We ran r2SCAN on CaSi2B2O8 (space group Pnma) and found that its ε_inf is 2.70.

We ran r2SCAN on delafossite copper aluminum oxide (space group R3̄m) (structure relaxed with r2SCAN+rVV10) and found that its ε_inf is 5.27. Experimentally, it has an electronic permittivity of 3.6 (single crystal, along c, refractive index from interference fringes).

We ran BLYP on lead hafnate (space group Pbam) and found that its ε_inf is 5.79.

We ran HSEsol on MgTe2O5 (space group Pbcn) and found that its ε_inf is 4.01.

When cubic perovskite lithium barium fluoride is calculated with r2SCAN+D3, the ε_inf is 2.52.

When cubic strontium titanate is calculated with B3LYP, the ε_inf is 5.17. In the lab, it shows an electronic permittivity of 5.8 (powder, infrared reflectivity fit).

When lithium tetraborate (space group I4₁cd) is calculated with PBE, the ε_inf is 2.53.

When Bi4Si3O12 (space group I-43d) is calculated with BLYP, the ε_inf is 4.06.

We ran PBEsol on rock-salt rubidium bromide (space group Fm3̄m) and found that its ε_inf is 2.59. In experiments on it, the electronic permittivity is 2.33.

We ran PBEsol on beryllonite (sodium beryllium phosphate) and found that its ε_inf is 2.56.

When cadmium antimonide (space group Pbca) (structure relaxed with r2SCAN+rVV10) is calculated with r2SCAN, the ε_inf is 20.4.

We ran HSEsol on scheelite-type lead tungstate (space group I4₁/a) and found that its ε_inf is 4.45. Measurements on it find an electronic permittivity of 4.3 (single crystal, in the basal plane, 293 K, infrared reflectivity oscillator fit).

We ran r2SCAN on rhombohedral neodymium aluminate and found that its ε_inf is 4.24.

When BiSbTeSe2 (space group R3m) (on the r2SCAN+rVV10 structure) is calculated with r2SCAN+rVV10 with independent particles and G0W0's gap, the ε_inf is 22.2. When BiSbTeSe2 (alloy, R-3m) is measured, the electronic permittivity is 35 (in the basal plane, infrared reflectance and interference fringes).

We ran HSE06 on rock-salt NaCl (space group Fm-3m) and found that its ε_inf is 2.38. Experimentally, it has an electronic permittivity of 2.25 (table mostly at 300 K).

When triclinic silver dimolybdate is calculated with HSE06 (remark: it relaxed far from the starting structure), the ε_inf is 4.21.

When praseodymium calcium oxyborate (space group Cm) is calculated with B3LYP, the ε_inf is 2.89.

We ran r2SCAN on NaCl-type potassium iodide and found that its ε_inf is 2.73. When it is measured, the electronic permittivity is 2.62.

When rhombohedral B4C (space group R-3m) is calculated with BLYP, the ε_inf is 7.95.

We ran HSE06 on anglesite (lead sulfate) (space group Pnma) and found that its ε_inf is 3.26.

We ran r2SCAN with independent particles and G0W0's gap on rock-salt cesium fluoride (r2SCAN-optimized structure) and found that its ε_inf is 2.15. Measurements on it find an electronic permittivity of 2.16 (293 K).

When potassium dimolybdate (space group P1̄) is calculated with revPBE (remark: it relaxed far from the starting structure), the ε_inf is 2.85.

When livingstonite HgSb₄S₈ is calculated with LDA, the ε_inf is 14.3. In experiments on it, the electronic permittivity is 7 (livingstonite, 295 K).

We ran PBE on CaGa2O4 (space group Pna21) and found that its ε_inf is 3.53.